{"compound": "Ir2Cu", "space_group": "I4/mcm", "system": "+2% biaxial strain in the (001) plane", "method": "PET-OMAD-S (machine-learned potential)", "atomic volume [Å3/atom]": 13.7}
{"compound": "cubic Cu", "space_group": "Fm-3m", "method": "PBEsol", "atomic volume [Å3/atom]": 11.4, "experiment": "volume 11.81 Å³/atom (diffraction)"}
{"compound": "Sn4S7Se", "space_group": "R3m", "system": "-1% uniaxial strain along [0001]", "method": "PET-OMAD-S+D3(BJ) (machine-learned potential)", "atomic volume [Å3/atom]": 21.9}
{"compound": "monoclinic Ta3Co3Ge2Si", "space_group": "P21/m", "method": "PBE", "atomic volume [Å3/atom]": 13.9}
{"compound": "trigonal ordered Mg0.25Cd0.25Zn0.5O", "space_group": "P3m1", "system": "-1.5% biaxial strain in the (0001) plane", "method": "MACE-MPA-0 (machine-learned potential)", "atomic volume [Å3/atom]": 13.2}
{"compound": "alpha-quartz-type AlPO4", "method": "LDA", "atomic volume [Å3/atom]": 12.2, "experiment": "volume 12.89 Å³/atom (diffraction)"}
{"compound": "rhombohedral NiCo3Si8", "space_group": "R-3m", "system": "at 7.5 GPa", "method": "SevenNet-0 (machine-learned potential)", "atomic volume [Å3/atom]": 12.4}
{"compound": "Li2HSCl", "space_group": "Imma", "method": "PBEsol", "atomic volume [Å3/atom]": 18.5}
{"compound": "face-centered cubic Pd", "method": "GFN1-xTB (tight binding)", "atomic volume [Å3/atom]": 15.8, "experiment": "volume 14.75 Å³/atom (diffraction)"}
{"compound": "CuPt-ordered GaAs0.5Sb0.5", "space_group": "R3m", "method": "PBE+D3(BJ)", "atomic volume [Å3/atom]": 25.9}
{"compound": "tetragonal HfWO4", "space_group": "P4/mmm", "method": "PBEsol", "atomic volume [Å3/atom]": 10.2}
{"compound": "β-Ge3N4", "space_group": "P63/m", "system": "started as P63/m", "method": "PET-OMAD-S (machine-learned potential)", "atomic volume [Å3/atom]": 12.4}